DFT results

CoSn8 (P-62m) | GGA-PBEsol | bulk modulus: 55 GPa
CsTlRuBr6 (cesium thallium ruthenium bromide) (P4_2/mmc, tetragonal) | GGA-PBEsol | formation energy: -0.91 eV per atom
KAlTe2 (potassium aluminum telluride) (P4_2/m, tetragonal), +1.5% (001) biaxial strain | GGA-PBEsol | mean electron effective mass: 0.72 electron masses
SrCa2As2 (strontium calcium arsenide) (P-3m1, trigonal) | EV93 | hole mass (harmonic mean over directions): 0.666 m_e
intermetallic Ti6Nb3FeIr2 (Cmmm, orthorhombic) | PET-OMat-S (machine-learned potential) (remark: without LO-TO splitting) | highest zone-center phonon frequency: 275 cm⁻¹
Cs2Ca2PAs (P4mm, tetragonal), fixed Cs2Sr2PAs cell | GGA-PBEsol | bulk modulus: 13 GPa
Pb4SnS2Se3 (R-3m, rhombohedral) | PET-OMat-S (machine-learned potential) | formation energy: -0.53 eV per atom
NpPd2Si2 (neptunium palladium silicide) (I4/mmm, tetragonal) | r²SCAN (remark: not the ground state) | net magnetic moment: 0.80 μB per atom
CaPdPO6 (P312, trigonal), fixed BaPdPO6 cell | HSE (remark: doubtful: the average over energy may be far from the value at the Fermi level itself, and can even change the other way) | density of states within about 0.2 eV of the Fermi level: 0.461 states/eV per atom
Cs2TiClBr5 (I4mm, tetragonal) | OFR2 | formation energy: -1.86 eV per atom
intermetallic Sc3Ga (P6_3/mmc, hexagonal) | r²SCAN | lattice constant a: 6.246 Å | lattice constant c: 4.986 Å | density: 4.034 g/cm³ | mean distance to the nearest neighbour: 3.021 Å | shortest distance from Ga to another atom: 3.040 Å
AgCu3Au3 (I4mm) | MACE-MPA-0 (machine-learned potential) (remark: without LO-TO splitting) | highest zone-center phonon frequency: 195 cm⁻¹
GaAlSe3 (gallium aluminum selenide) (Cmc2_1, orthorhombic), +1% axial strain in the [001] direction | rev-vdW-DF2 | hole mass (harmonic mean over directions): 0.645 m_e | energy relative to the unstrained cell: 0.758 meV/atom | uniaxial stress, positive in tension: 1.084 GPa
SrZrO3 (strontium zirconium oxide) (Pnma, orthorhombic), +1.2% axial strain in the [100] direction | HSE | lattice constant a: 5.896 Å | lattice constant b: 8.173 Å | lattice constant c: 5.755 Å | density: 5.433 g/cm³ | mean distance to the nearest neighbour: 2.179 Å | shortest distance from O to its first shell of neighbours: 2.090 Å [experimental value: SrZrO3 (perovskite, Pnma): a = 4.101 Å (on the paper's own axes); unstrained SrZrO3 (perovskite, Pnma): density 5.458 g/cm³ (from unit-cell volume)]
Mn2Co3NiAu2N (Fmm2) | GGA-PBEsol | net magnetic moment: 1.10 μB per atom
Hf2TiVO8 (hafnium titanium vanadium oxide) (Pmm2, orthorhombic), -0.8% axial strain in the [010] direction | r²SCAN | lattice constant a: 3.835 Å | lattice constant b: 3.873 Å | lattice constant c: 10.06 Å | density: 6.487 g/cm³ | mean distance to the nearest neighbour: 1.965 Å | shortest distance from V to its first shell of neighbours: 1.890 Å
Pb4CdS5 (lead cadmium sulfide) (I4, tetragonal) | r²SCAN | volume: 25.5 Å³ per atom
intermetallic U2Ni3Al (P6_3/mmc, hexagonal) | SevenNet-0 (machine-learned potential) (remark: without LO-TO splitting) | highest zone-center phonon frequency: 318 cm⁻¹
La2Sn2O5Se2 (I4/mmm, tetragonal) | mBJ | calculated band gap: 0.72 eV
intermetallic Ca2Al3Ga5 (Amm2, orthorhombic), +1% (010) biaxial strain | LDA | density of states within about 0.2 eV of the Fermi level: 0.233 states/eV per atom
intermetallic La2Rh3Hg (R-3m, rhombohedral) | r2SCAN+D3(BJ)-ATM | density of states within about 0.2 eV of the Fermi level: 0.642 states/eV per atom
NbO (niobium oxide) (Pm-3m, cubic) | r²SCAN | volume: 12.5 Å³ per atom [experimental value: volume 12.44 Å³/atom (diffraction)]
Zr6SiSb2 (P-62m, hexagonal) | PET-OMAD-S (machine-learned potential) | formation energy: -0.80 eV per atom
NaHgS (sodium mercury sulfide) (C2/m, monoclinic) | LDA | hole mass (harmonic mean over directions): 0.732 m_e